Simulation summary

formula	symmetry	case	functional	remark	result	lab value
ordered Rb$_{0.5}$Li$_{0.5}$Br	Immm	at 1.5 GPa	r2SCAN meta-GGA	without LO-TO splitting	top zone-centre optical mode 400 cm-1	-
MgAg$_2$SnSe$_4$	I$\bar{4}$2m	-0.5% biaxial strain in the (100) plane	r²SCAN+rVV10	-	calculated minimum direct band gap 0.444 eV	-
Ca$_2$AuO$_2$Cl	R$\bar{3}$m	-	DFT (PBEsol)	-	cell volume per atom 18.5 Å³ per atom	-
cubic perovskite strontium ferrate(IV)	-	-	v2-sregTM	-	magnetic moment per atom 0.71 μB per atom	saturation moment per atom 0.7 μB (in a saturating field, 4 K, pulsed-field magnetization along [111])
TaWMo$_2$S$_8$	P3m1	on the lattice of TaWV2S8	rVV10	-	lowest optical phonon frequency at Γ (imaginary shown as negative) 18.35 cm-1	-
Zr$_2$Ru$_3$PdSi$_3$	Amm2	-	MS-PBEl	-	density of states within about 0.2 eV of the Fermi energy 0.648 states/eV per atom	-
TiFeO3	Amm2	-	HISS	without LO-TO splitting	top zone-centre optical mode 702 cm-1	TiFeO3 (ilmenite, R-3): highest zone-centre phonon 681.7 cm⁻¹ (300 K, Raman spectroscopy)
CaMn$_2$P$_2$	P$\bar{3}$m1	+0.75% uniaxial strain along [0001]	HSE06 hybrid DFT	-	magnetic moment per atom 2.00 μB per atom	-
YSc$_3$Ag$_4$	P4/mmm	-	MS-B86bl	doubtful: it includes the strain energy of another functional's geometry	enthalpy of formation -0.36 eV atom⁻¹	-
Ba$_2$PdH$_4$	I4/mmm	-	r2SCAN meta-GGA	-	a 4.089 Å; c-axis length 14.93 Å; crystal density 5.124 g/cc; nearest-neighbor distance averaged over all atoms 2.202 Å	-
WMo$_3$S$_4$Se$_2$Te$_2$	P3m1	-	r²SCAN+D3(BJ)	-	lowest optical phonon frequency at Γ (imaginary shown as negative) 17.05 cm-1	-
Zr2O	P-31m	-	r2SCAN meta-GGA	-	phonon-limited in-plane resistivity ρ$_{ab}$ at 300 K 69.28 micro-ohm cm; phonon-limited resistivity along the c axis at 300 K 26.79 micro-ohm cm; λ$_{ep}$ 0.236; electron mean free path (EMFP) at 300 K 6.541 nm	-